rhombohedral tetracesium lead hexabromide was studied in optB86b-vdW (remark: without LO-TO splitting), where its highest zone-center phonon frequency equals 122 cm⁻¹. In experiments on Cs4PbBr6 (R-3c), the highest zone-centre phonon is 126 cm⁻¹ (film, Raman spectroscopy).
Within r²SCAN, K1 Sb1 Se2 (space group P-1, No. 2) is found to have a lattice constant a of 6.535 Å, a lattice constant b of 6.520 Å, a lattice constant c of 12.510 Å, a cell angle α of 98.15 degrees, a cell angle β of 99.22 degrees and a cell angle γ of 102.35 degrees.
Within r2SCAN+rVV10 with independent particles and HSE06's gap, where absorption reaches 1 per μm, CsGdZnTe3 (space group Cmcm) (on the r2SCAN+rVV10 structure) is found to have a calculated optical gap of 2.31 eV. As measured, it has an optical gap of 2.13 eV (at an unstated temperature, by optical absorption, on a single crystal).
double perovskite strontium aluminum niobate was studied in HSE06+D3, where its electronic permittivity equals 4.03.